[HSE06@PBE] AlGa3P4 (space group P-43m), +1.5% (001) biaxial strain: calculated band gap = 2.03 eV
[PBE] In6P3As2Sb (space group P3m1): calculated band gap = 0.00 eV
[PBE0] rock-salt RbCl: calculated band gap = 7.00 eV [measured: band gap 8.5 eV (rock salt, mostly low-temperature values)]
[HSE03] Al2NP (space group R3m), -1% biaxial strain in the (0001) plane: calculated band gap = 0.00 eV
[HSE03] Ca2TiSnO6 (space group P4/mmm), in the Pb2TiSnO6 lattice: calculated band gap = 3.04 eV
[HSEsol] Mg3PAs (space group Pmm2): calculated band gap = 1.84 eV
[r2SCAN] Sn2SSe (space group Pmn2_1): calculated band gap = 0.62 eV
[PBE+rVV10L] Sr3AlNbO7 (space group I4mm) (remark: doubtful: the gap is so narrow that the bands may be crossed or inverted): calculated band gap = 0.13 eV
[r2SCAN+SOC] CuSbS2 (space group R-3m): calculated band gap = 0.00 eV [measured: CuSbS2 (Pnma): band gap 1.5 eV]
[PBEsol] LiAgSe (space group P4/nmm), -1% (001) biaxial strain: calculated band gap = 0.00 eV
[PBE] InAlO3 (space group R32): calculated band gap = 2.58 eV
[r2SCAN] Ti3MoN2 (space group Imm2), -2% (001) biaxial strain: calculated band gap = 0.00 eV
[PBEsol] MgScS2I (space group I-4m2), -1.5% biaxial strain in the (001) plane: calculated band gap = 2.08 eV
[HSE06@PBE] Cd10SSe9 (space group Cm), applied [010]–[100] shear of +4.5%: calculated band gap = 1.32 eV
[GLLB-SC] Ga2B2N3As (space group Pmm2): calculated band gap = 2.35 eV
[rVV10] GeBi2S2Te2 (space group R3m) (remark: doubtful: the gap is so narrow that the bands may be crossed or inverted): calculated band gap = 0.13 eV
[PBE0] La4LuSc3O12 (space group P-1), +3% shear strain between [010] and [100]: calculated band gap = 6.62 eV
[PBE] paraelectric LiNbO3 (space group R-3c): calculated band gap = 2.48 eV [measured: LiNbO3 (R3c): optical gap 3.68 eV (direct, stoichiometric composition)]
[SCAN] TiWO5 (space group Pm), at 5 GPa: calculated band gap = 1.57 eV
[PBE] Ga8As5Sb3 (space group Cm), +0.5% uniaxial strain along [001]: calculated band gap = 0.00 eV
[PBEsol] HfSnS4 (space group Cmmm), +1.5% strain along the [100] axis, no transverse cell relaxation: calculated band gap = 0.00 eV
[revPBE+D3(BJ)] La2CuSi (space group P4/mmm): calculated band gap = 0.00 eV
[HSE06] Sn2TiSe3Te3 (space group P3m1): calculated band gap = 0.00 eV
[PBE0] Hg6SSe2Te3 (space group P3m1) (remark: doubtful: the k-mesh, or the interpolation on it, may be too coarse): calculated band gap = 0.50 eV
[HSE06] SnPb2S3 (space group Immm) (remark: doubtful: the step to a band edge, which was taken from another method's bands, may not hold here): calculated band gap = 0.00 eV
[r2SCAN] Sr2RuSnO6 (space group I4/m) (remark: not the ground state): calculated band gap = 0.27 eV
[PW91] TaNbO5 (space group Cm): calculated band gap = 2.19 eV
[GW (G0W0@PBE)] zinc-blende CdTe (space group F-43m), -1% uniaxial strain along [001]: calculated band gap = 1.24 eV [measured: unstrained CdTe (F-43m): band gap 1.4 eV (298 K, direct)]
[HSE06@PBE] 2H-WSe2, -1.6% (0001) biaxial strain: calculated band gap = 1.29 eV [measured: unstrained WSe2 (P63/mmc): band gap 1.2 eV (indirect)]
[GW (G0W0@PBEsol)] rock-salt CsCl (space group Fm-3m): calculated band gap = 7.62 eV [measured: CsCl (Pm-3m): band gap 8.3 eV]
[GW (G0W0@LDA)] wurtzite BeO (space group P63mc), +2.4% biaxial strain in the (10-10) plane, other dimensions held: calculated band gap = 10.04 eV [measured: unstrained BeO (P63mc): band gap 10.6 eV]
[revPBE+D3(BJ)] Bi3SbTe6 (space group Cm), +1% (100) biaxial strain (remark: doubtful: the gap is so narrow that the bands may be crossed or inverted): calculated band gap = 0.12 eV